Computed values

At the MACE-MPA-0 (machine-learned potential) level, Y2BiTe [R-3m] (remark: without LO-TO splitting) shows an ω_max(Γ) of 143 cm⁻¹.
According to PBEsol, FeCo8 [I4/mmm] (remark: without LO-TO splitting) has an ω_max(Γ) of 274 cm⁻¹.
According to SevenNet-0 (machine-learned potential), ordered Hg0.75Zn0.25Te [I-42m] (remark: without LO-TO splitting) has an ω_max(Γ) of 147 cm⁻¹.
According to PET-OMat-S (machine-learned potential), LaMoO4 [C2/c] (remark: without LO-TO splitting) has an ω_max(Γ) of 696 cm⁻¹.
At the PET-MAD-S 1.6 (machine-learned potential) level, barium molybdate [P21/m] (remark: without LO-TO splitting) shows an ω_max(Γ) of 903 cm⁻¹. Experimentally, BaMoO4 (I41/a) has a highest zone-centre phonon of 892 cm⁻¹ (spontaneous Raman).
At the PBEsol level, CdPbO3 [R-3] (remark: without LO-TO splitting) shows an ω_max(Γ) of 526 cm⁻¹.
At the PBEsol level, BaPtAuBi2 [P21/m] (remark: without LO-TO splitting) shows an ω_max(Γ) of 138 cm⁻¹.
According to PBEsol, Ba2Pt3Zn6 [P-62m] (remark: without LO-TO splitting) has an ω_max(Γ) of 210 cm⁻¹.
At the PBEsol level, Mn2Fe3Pt2Ni3 [P4mm] (remark: not the ground state; without LO-TO splitting) shows an ω_max(Γ) of 291 cm⁻¹.
At the PBEsol level, Np2NSb [R-3m] (remark: without LO-TO splitting) shows an ω_max(Γ) of 396 cm⁻¹.
At the Stillinger-Weber (force field) level, Cd5ZnS2Se4 [P31m] (remark: without LO-TO splitting) shows an ω_max(Γ) of 363 cm⁻¹.
At the EAM (force field) level, Ag4Al5 [P-1] (remark: without LO-TO splitting) shows an ω_max(Γ) of 255 cm⁻¹.
At the PET-OMat-S (machine-learned potential) level, Mn2TiSe4 [Cm] (remark: without LO-TO splitting) shows an ω_max(Γ) of 266 cm⁻¹.
At the PBEsol level, Ta2Mo [P4/nmm] (remark: without LO-TO splitting) shows an ω_max(Γ) of 245 cm⁻¹.
According to PBEsol, SrRuAlO6 [P312] (remark: without LO-TO splitting) has an ω_max(Γ) of 731 cm⁻¹.
According to MACE-MPA-0 (machine-learned potential), TaW3 [Immm] (remark: without LO-TO splitting) has an ω_max(Γ) of 203 cm⁻¹.